- cubic ordered In0.75Ga0.25As (No. 215), keeping the In3GaP4 lattice: PBEsol lowest Γ-point phonon frequency excluding acoustic modes (imaginary reported as negative) 16.67 1/cm
- tetragonal TiNbO4 (No. 113): MACE-MPA-0 (machine-learned potential) K_0 195 GPa
- monoclinic Na2CoSnO4 (No. 12), biaxially strained by +1% in the (001) plane: r2SCAN+rVV10 electron band mass 0.47 m_e
- Ga2Al2P3As (Amm2): CHGNet 0.3.0 (machine-learned potential) V/N 21.4 A^3/atom
- stannite Cu2CdSiTe4 (No. 121): r²SCAN V/N 28.0 A^3/atom
- monoclinic KRuHf2O6 (No. 12): r²SCAN (remark: doubtful: it includes the strain energy of another functional's geometry) formation energy from the elements -2.57 eV per atom
- trigonal Bi2InN3 (No. 164): PBEsol formation energy from the elements 0.55 eV per atom
- Y5Co5Ga (Cmcm): PBE max. atomic spin moment m_s 0.000 μ_B
- gamma-tungsten trioxide, biaxially strained by +2% in the (001) plane: PBEsol V/N 13.9 A^3/atom; vs experimental value: unstrained WO3 (P21/c): volume 13.22 Å³/atom (diffraction)
- SD-Li2PNO2, biaxially strained by +3% in the (010) plane: r²SCAN lowest Γ-point phonon frequency excluding acoustic modes (imaginary reported as negative) 193.9 1/cm, ε_∞ (isotropic average) 2.829, long-wavelength index of refraction (isotropic average) 1.682
- ScTlS2 (P63/mmc), +1.2% biaxial strain in the (10-10) plane: TPSS V/N 23.5 A^3/atom
- Rb2Au2Ti2PN3 (Fmm2): PBEsol theoretical band gap E_g 0.86 eV
- trigonal ordered Hg0.375Zn0.625Te (No. 156): LDA (remark: doubtful: it includes the strain energy of another functional's geometry) formation energy from the elements -0.24 eV per atom
- NiCu4Zn5 (P4/mmm): PET-OMat-S (machine-learned potential) (remark: without LO-TO splitting) maximum zone-center phonon frequency (no LO-TO splitting) 235 1/cm
- trigonal PbGe2Te3 (No. 164): PET-MAD-S 1.6 (machine-learned potential) (remark: without LO-TO splitting) maximum zone-center phonon frequency (no LO-TO splitting) 154 1/cm
- orthorhombic YNiPb3 (No. 65): PET-OMat-S (machine-learned potential) (remark: without LO-TO splitting) maximum zone-center phonon frequency (no LO-TO splitting) 230 1/cm
- tetragonal Eu4SrO5 (No. 87): PBE+U max. atomic spin moment m_s 6.720 μ_B
- tetragonal CuSn3O4 (No. 99), biaxially strained by -1.6% in the (001) plane: PBE+D3(BJ) V/N 16.1 A^3/atom
- corundum-type indium oxide, biaxially strained by +2% in the (11-20) plane: PBEsol energy relative to the unstrained structure 6.899 meV atom⁻¹, average in-plane stress (σ_xx + σ_yy)/2 (tensile > 0) 4.377 GPa
- pyrophanite (MnTiO3) (R-3), -4.5% biaxial strain in the (0001) plane, other dimensions held: PBEsol electron band mass 1.64 m_e
- monoclinic CaMgZnN2 (No. 13): MACE-MPA-0 (machine-learned potential) (remark: without LO-TO splitting) maximum zone-center phonon frequency (no LO-TO splitting) 519 1/cm
- NbGe2 (I4/mmm), at 3 GPa: PW91 V/N 16.3 A^3/atom
- monoclinic Hf2ZrCN2 (No. 5), ordered C2 structure: PBEsol (remark: doubtful: it includes the strain energy of another functional's geometry) formation energy from the elements -1.84 eV per atom
- CaLaScO4 (I4mm): mBJ theoretical lowest direct bandgap 3.636 eV
- ruarsite (RuAsS) (No. 14): revPBE theoretical lowest direct bandgap 1.302 eV
- rhombohedral ordered Sn0.5Si0.5C (No. 160), biaxially strained by +1.6% in the (0001) plane: PBEsol lowest Γ-point phonon frequency excluding acoustic modes (imaginary reported as negative) 168.0 1/cm
- orthorhombic YScIn2N4 (No. 69), +3% uniaxial strain parallel to [010]: vdW-DF theoretical lowest direct bandgap 0.999 eV
- trigonal ordered Si1.5Ge0.5C (No. 156), at a pressure of 2 GPa: WC V/N 12.8 A^3/atom
- PtAu (P-6m2), +2.25% biaxial strain in the (0001) plane, other dimensions held: PBE (remark: doubtful) D(E) averaged from about 0.2 eV below to about 0.2 eV above E_F 0.558 states/eV per atom
- rhombohedral ordered In0.5Ga0.5Se (No. 160), (0001) biaxial strain, ε_∥ = +2%, ε_⊥ = 0: PBE+D3(BJ) energy relative to the unstrained structure 5.709 meV atom⁻¹, average in-plane stress (σ_xx + σ_yy)/2 (tensile > 0) 1.792 GPa
- monoclinic Na3Pb2 (No. 12): rVV10 theoretical band gap E_g 0.00 eV
- Ir3Ni5Ge2Si6 (Pm), +2% biaxial strain in the (001) plane: PBE distance from nickel to the furthest atom in its first coordination sphere 2.962 Å, strain along the (001) plane normal -2.188 %